First-principles data

Compound & Space group & System & Method & Remark & Result & experimental value \\
\hline
Hf4TiN5 & R-3m & neutral N vacancy (site 2 of 3), 30-atom cell, from the pure elements & DFT (PBE) & - & energy of formation 3.2 eV & - \\
CoCuSi$_{2}$(100) surface & Pmn2$_{1}$, orthorhombic & film thickness 12.0 Å & DFT (LDA) & - & theoretical E$_{gap}$ 0.0 eV & - \\
PtPdSi & P31m, trigonal & neutral Si vacancy (next to 6 Pd and 3 Pt), 27-atom host supercell, chemical potentials taken from the elemental phases & DFT (LDA) & doubtful: it includes the strain energy of another functional's geometry & energy of formation 3.8 eV & - \\
AgCuS & Cmcm & (010) surface, 6.8 Å film & PBE+D3(BJ) & doubtful: it includes the strain energy of another functional's geometry & γ$_{surf}$ 0.7 J/m2 & - \\
In$_{6}$Ga$_{6}$S$_{6}$Te$_{5}$Se & P31m, trigonal & - & PBE+D3(BJ) & - & enthalpy of mixing ΔH$_{mix}$ from the P$\bar{6}$m2 end members InGaSSe and InGaSTe -0.160 meV per atom & - \\
CdZnSSe & P3m1 & (11-20) surface, 8.2 Å film & Stillinger-Weber (force field) & - & γ$_{surf}$ 0.9 J/m2 & - \\
SnSi$_{2}$Ge$_{3}$(010) surface & Imm2, orthorhombic & film thickness: 12.3 Å, termination: H & DFT (PBE) & - & theoretical smallest direct gap 0.647 eV & - \\
Ta$_{2}$NbN$_{3}$ & P3, trigonal & - & DFT (r2SCAN) & - & unit cell dimension a 5.210 Å; cell parameter along the c axis 5.815 Å & - \\
Zr$_{2}$CSe(11$\bar{2}$0) surface & R$\bar{3}$m, rhombohedral & film thickness 6.9 Å & DFT (PBEsol) & - & work function Φ 3.5 eV & - \\
vacancy-ordered double perovskite rubidium hexachlorotellurate & - & - & DFT (PBE) & - & unit cell dimension a 10.48 Å; crystal density 2.948 g/cc; mean nearest-neighbour distance 2.815 Å; shortest nearest-neighbor distance 2.560 Å & a = 10.25 Å (K2PtCl6 type (J1_1)), density = 3.16 g/cm³ \\
CuBS$_{2}$ & I$\bar{4}$2d, tetragonal & - & PET-OMAD-S (machine-learned potential) & - & heat of formation -0.4 eV/atom & - \\
Mg3Sc & - & (111) film, about 8 Å thick, with Pd for the outermost Mg & DFT (PBE) & - & density of states within about 0.2 eV of the Fermi energy 0.826 states/eV per atom & - \\
rhombohedral graphite (carbon) & R$\bar{3}$m, rhombohedral & ultrathin sheet, 3L & r2SCAN+rVV10 & doubtful & work function Φ 4.3 eV & C (graphene, P63/mmc): work function = 4.6 eV (monolayer) \\
ordered Sn$_{0.5}$Ge$_{0.5}$O$_{2}$(100) surface & P$\bar{4}$2$_{1}$m, tetragonal & film thickness 6.9 Å & DFT (PBEsol) & - & EA 6.2 eV & - \\
BiSb3Te6 & Pm & - & hybrid DFT (HSE06) & - & theoretical smallest direct gap 0.237 eV & BiSb3Te6 (alloy, R-3m): band gap = 0.17 eV (FTIR absorption edge) \\
ordered GaTe$_{0.25}$Se$_{0.5}$S$_{0.25}$ & P3m1, trigonal & - & PBE+D3(BJ) & - & theoretical maximum bandgap in the neighbourhood of the Fermi energy 0.336 eV; theoretical HOMO-LUMO energy gap ΔE$_{HL}$ 0.336 eV & - \\